First-principles data

PBEsol predicts that stannite Cu2CdSiTe4 (+1.5% (001) biaxial strain, out-of-plane dimension fixed) has a lowest Γ-point phonon frequency excluding acoustic modes (imaginary reported as negative) of 44.25 cm⁻¹.
r2SCAN predicts that HfNiBi (F-43m, No. 216) (under biaxial strain of +3% in the (110) plane) has a lowest Γ-point phonon frequency excluding acoustic modes (imaginary reported as negative) of 114.7 cm⁻¹.
HSE06 gives Hf2Sn (I4/mmm) (on the lattice of Ti2Sn) a lowest Γ-point phonon frequency excluding acoustic modes (imaginary reported as negative) of 186.5 cm⁻¹.
MACE-MPA-0 (machine-learned potential) predicts that Zr2InS4 (P2/m, No. 10) has a lowest Γ-point phonon frequency excluding acoustic modes (imaginary reported as negative) of 40.01 cm⁻¹.
PET-OMAD-S (machine-learned potential) predicts that ordered Al0.5In0.5Sc (Cmcm, No. 63) (remark: doubtful: it relaxed to a cell whose proportions differ from the given one's by over 8%) has a lowest Γ-point phonon frequency excluding acoustic modes (imaginary reported as negative) of 50.80 cm⁻¹.
PET-OMAD-S (machine-learned potential) predicts that CuAu-type NbIr (uniaxial [100] strain of -0.5%) has a lowest Γ-point phonon frequency excluding acoustic modes (imaginary reported as negative) of 148.9 cm⁻¹.
r2SCAN predicts that MnAlPb (I4mm, No. 107) (remark: doubtful: it relaxed to a cell whose proportions differ from the given one's by over 8%) has a lowest Γ-point phonon frequency excluding acoustic modes (imaginary reported as negative) of 53.04 cm⁻¹.
HSE06 predicts that Sc2Ru2Al (Immm, No. 71) (under biaxial strain of +1.6% in the (001) plane) has a lowest Γ-point phonon frequency excluding acoustic modes (imaginary reported as negative) of 109.2 cm⁻¹.
r2SCAN gives Ba2SH2 (P-3m1, No. 164) (at 4.5 gigapascals) a lowest Γ-point phonon frequency excluding acoustic modes (imaginary reported as negative) of 80.00 cm⁻¹, an ε∞ (isotropic average) of 4.101, a n_avg (long-wavelength limit, mean over directions) of 2.025 and an optical birefringence (extraordinary minus ordinary) of 0.009.
BEEF-vdW gives CsKAsH (P3m1) (on the lattice of CsKPH) a lowest Γ-point phonon frequency excluding acoustic modes (imaginary reported as negative) of 52.63 cm⁻¹.
r2SCAN predicts that Ta2Nb7 (C2/m, No. 12) (+2% (100) biaxial strain, out-of-plane dimension fixed) has a lowest Γ-point phonon frequency excluding acoustic modes (imaginary reported as negative) of 58.55 cm⁻¹.
r2SCAN gives MgCd5Se2Te4 (P3m1, No. 156) a lowest Γ-point phonon frequency excluding acoustic modes (imaginary reported as negative) of 18.85 cm⁻¹, an average lattice thermal conductivity at room temperature of 3.874 W m-1 K-1, an in-plane (⊥ c) lattice thermal conductivity at room temperature of 4.286 W m-1 K-1 and a Tr(κL)/3 at room temperature with zero isotopic mass variance of 3.930 W m-1 K-1.
PET-MAD-S 1.6 (machine-learned potential) gives Y2ScInN4 (P4mm, No. 99) a lowest Γ-point phonon frequency excluding acoustic modes (imaginary reported as negative) of 103.0 cm⁻¹.
r2SCAN predicts that Ni8SnGe (C2/m) (on the lattice of Pd8SnGe) has a lowest Γ-point phonon frequency excluding acoustic modes (imaginary reported as negative) of 38.35 cm⁻¹.
PBEsol gives AlB4N5 (Imm2, No. 44) (under biaxial strain of +2% in the (001) plane) a lowest Γ-point phonon frequency excluding acoustic modes (imaginary reported as negative) of 299.4 cm⁻¹, an average lattice thermal conductivity at room temperature of 152.4 W m-1 K-1 and a Tr(κL)/3 at room temperature with zero isotopic mass variance of 171.3 W m-1 K-1.
PET-MAD-S 1.6 (machine-learned potential) gives TaCu (Pmmn, No. 59) (remark: doubtful: it relaxed to a cell whose proportions differ from the given one's by over 8%) a lowest Γ-point phonon frequency excluding acoustic modes (imaginary reported as negative) of 109.2 cm⁻¹.
LDA predicts that InGa2AlAs4 (P3m1, No. 156) has a lowest Γ-point phonon frequency excluding acoustic modes (imaginary reported as negative) of 40.96 cm⁻¹.
PET-OMat-S+D3(BJ) (machine-learned potential) predicts that AgCuAl2S4 (I-42m, No. 121) has a lowest Γ-point phonon frequency excluding acoustic modes (imaginary reported as negative) of 61.94 cm⁻¹, an average lattice thermal conductivity at room temperature of 2.264 W m-1 K-1, an in-plane (⊥ c) lattice thermal conductivity at room temperature of 2.894 W m-1 K-1, a lattice contribution to the c-axis thermal conductivity at room temperature of 1.006 W m-1 K-1 and a Tr(κL)/3 at room temperature with zero isotopic mass variance of 2.272 W m-1 K-1.
EAM (force field) predicts that Ti2TaPd (P4/mmm, No. 123) has a lowest Γ-point phonon frequency excluding acoustic modes (imaginary reported as negative) of 114.9 cm⁻¹.
r2SCAN gives ScPt2Zn (I4/mmm) (-2.25% uniaxial strain along [100], other dimensions held) a lowest Γ-point phonon frequency excluding acoustic modes (imaginary reported as negative) of 106.0 cm⁻¹.
r2SCAN predicts that TeO2 (C2) (+1.5% biaxial strain in the (100) plane) has a lowest Γ-point phonon frequency excluding acoustic modes (imaginary reported as negative) of 98.86 cm⁻¹, an ε∞ (isotropic average) of 4.469 and a n_avg (long-wavelength limit, mean over directions) of 2.114. Experiment gives unstrained TeO2 (alpha, tetragonal paratellurite, P41212) an electronic permittivity of 5.38 (single crystal, along c, 300 K, FT-IR reflectance). Experiment gives unstrained TeO2 (phase not stated) a refractive index of 2.279 (linear index).
HSE06 predicts that InAu2Sb (R-3m, No. 166) (uniaxial [1-100] strain of +1.6%) has a lowest Γ-point phonon frequency excluding acoustic modes (imaginary reported as negative) of 76.73 cm⁻¹.
HSE06 predicts that PtNiCoAl3 (P4mm, No. 99) has a lowest Γ-point phonon frequency excluding acoustic modes (imaginary reported as negative) of 78.71 cm⁻¹.
PBEsol gives MgV2O6 (C2/m) a lowest Γ-point phonon frequency excluding acoustic modes (imaginary reported as negative) of 91.17 cm⁻¹.